rhombohedral silver phosphate (No. 161) was studied in HLE16, where its E<sub>onset</sub> (α = 10 μm⁻¹) equals 5.001 eV, its reflectance (589 nm) equals 7.023 %, its n at 589 nm equals 1.721, its k at 589 nm equals 0.000, its n at 193 nm equals 1.903 and its k at 193 nm equals 0.342. Measurements on Ag3PO4 (P-43n) find a refractive index of 1.975 (powder, at 589 nm, grain immersion in index oils). rhombohedral zinc metastannate (No. 167) was studied in r2SCAN, where its E<sub>onset</sub> (α = 10 μm⁻¹) equals 3.708 eV, its reflectance (589 nm) equals 13.28 %, its n at 589 nm equals 2.147, its k at 589 nm equals 0.006, its n at 193 nm equals 2.279 and its k at 193 nm equals 0.523.